Computed values

Compound; Symmetry; System; Functional; Remark; Calculated optical (excitonic) gap [eV]; measured
high-temperature GeS2; -; using the r2SCAN-rVV10 relaxed structure; G0W0 and the Bethe-Salpeter equation, for the lowest exciton, which may be dark or indirect; -; 3.54; GeS2 (amorphous): optical gap = 3.07 eV (298 K, Tauc gap)
scheelite-type MoPbO4; -; structure relaxed at the r²SCAN level; G0W0 and the Bethe-Salpeter equation, for the lowest exciton, which may be dark or indirect; estimated for the indirect exciton, with the direct one at 4.02 eV; 3.91; -
cubic BSb; -; structure relaxed at the r²SCAN level; r2SCAN with independent particles and HSE06's gap, where absorption reaches 1 per μm; by direct transitions alone, 2.26 eV above the indirect gap; 3.50; -
monoclinic NaSbS2; -; structure relaxed at the r²SCAN level; G0W0 and the Wannier-Mott model, for the lowest exciton, which may be dark or indirect; with the binding by the Wannier–Mott model; 1.93; optical gap = 1.73 eV (at room temperature, by diffuse reflectance, on a powder)
wurtz-stannite GaCd2AgS4; -; structure relaxed at the r²SCAN level; r2SCAN with independent particles and HSE06's gap, where absorption reaches 1 per μm; -; 2.31; band gap = 2.28 eV (single crystal, 297 K, optical absorption edge)
ScTbO3; Pnma; structure relaxed at the r²SCAN level; r2SCAN with independent particles and HSE06's gap, where absorption reaches 1 per μm; 4f levels left out; 6.44; ScTbO3 (Pnma): optical gap = 5.61 eV (extrapolated as a direct edge, at an unstated temperature, by spectroscopic ellipsometry, on a film)
α-GaTe; -; using the r2SCAN-rVV10 relaxed structure; G0W0 and the Wannier-Mott model, for the lowest exciton, which may be dark or indirect; with the binding by the Wannier–Mott model; 1.90; band gap = 1.66 eV (monoclinic layered, photoluminescence)
Na2In2SiS6; Cc; on the r2SCAN structure; G0W0 and the Bethe-Salpeter equation, for the lowest exciton, which may be dark or indirect; -; 3.80; band gap = 3.27 eV (monoclinic)
Sc2CdS4; Fd-3m; structure relaxed at the r²SCAN level; r2SCAN with independent particles and HSE06's gap, where absorption reaches 1 per μm; -; 2.16; optical gap = 2.3 eV (spinel, optical absorption)
SnGeS3; P2_1/c; using the r2SCAN-rVV10 relaxed structure; G0W0 and the Wannier-Mott model, for the lowest exciton, which may be dark or indirect; estimated for the indirect exciton, with the direct one at 2.59 eV, and with the binding by the Wannier–Mott model; 2.43; band gap = 2.23 eV
bismuthinite (Bi2S3); -; using the r2SCAN-rVV10 relaxed structure; r2SCAN+rVV10 with independent particles and G0W0's gap, where absorption reaches 1 per μm; -; 2.18; band gap = 1.3 eV (orthorhombic)
rock-salt NaBr; Fm-3m; on the r2SCAN+rVV10 structure; G0W0 and the Bethe-Salpeter equation, for the lowest exciton, which may be dark or indirect; -; 6.65; band gap = 7.7 eV (single crystal)